Crystal; Symmetry; Case; Method; Remark; Result; measured
ReMoS3Te; P3m1, #156; -; PBE+D3(BJ); -; "unit cell dimension a 3.288 Å; unit-cell parameter c 12.21 Å; density 7.345 g/cm3; average distance from each atom to its closest neighbor 2.451 Å"; -
Hf3TiC4; Cmmm; +3% shear strain between [010] and [100]; DFT-PBE; -; "N(E) within ~0.2 eV of E_F 0.144 states/eV per atom; ΔE vs. the undeformed cell 5.618 meV atom⁻¹; τ 4.974 GPa"; -
Pb2NbTiO6; P4/mmm; -; DFT-PBE; -; ΔE_f -2.15 eV per atom; -
B2 YZn; Pm-3m; -; DFT-PBE; -; "N(E) within ~0.2 eV of E_F 1.153 states/eV per atom; Voigt–Reuss–Hill shear modulus 30.85 GPa; E_Hill 78.42 GPa; C11 79.83 GPa; C12 45.67 GPa; C44 45.81 GPa"; C11 = 94 GPa, C12 = 46.5 GPa (single crystal, single-crystal measurement), C44 = 47.3 GPa (single crystal, single-crystal measurement)
Al2Pt3Co; Pmma, #51; -; DFT-PBE; -; highest spin magnetic moment among all atomic sites 1.380 μ_B; -
AlTi; R-3m, #166; -; DFT-PBEsol; -; N(E) within ~0.2 eV of E_F 1.092 states/eV per atom; -
Co3Te4; Fd-3m; -; LDA (VWN); -; highest spin magnetic moment among all atomic sites 0.000 μ_B; -
Ni2Pt2GeSi3; Pm, #6; +2.4% uniaxial strain along [001]; PET-OMat-S (machine-learned potential); -; atomic volume 14.2 Å³ per atom; -
CrMo2N3; P-3m1; on the lattice of WMo2N3; DFT-PBEsol; doubtful; "average distance from each atom to its closest neighbor 2.145 Å; mean Cr-site bond distance (CN = 6) 2.085 Å"; -
Ni2PdPtGe4; Pm, #6; -; MACE-MPA-0 (machine-learned potential); without LO-TO splitting; highest Γ-point phonon frequency 244 cm^-1; -
Nb2WO6; P42/mnm; -; DFT-PBEsol; -; atomic volume 11.4 Å³ per atom; -
SnTi3; Fm-3m, #225; -; DFT-PBEsol; -; computed bandgap energy 0.00 eV; -
calcite-type MgCO3; -; -; GW (G0W0@PBE); -; computed lowest direct bandgap 8.776 eV; -
ordered MgS0.875Se0.125; P3m1, #156; -; DFT-PBE; -; atomic volume 23.5 Å³ per atom; -
SrSbP; P4/nmm, #129; +1.6% biaxial strain in the (001) plane; PBE+D3; -; atomic volume 30.0 Å³ per atom; -
Sc2Ge2S5; P-3m1; -; rev-vdW-DF2; -; "density 3.529 g/cm3; average distance from each atom to its closest neighbor 2.598 Å; unit cell dimension a 3.762 Å; unit-cell parameter c 15.18 Å; mean radius of the first coordination shell around the sulfur site 2.655 Å"; -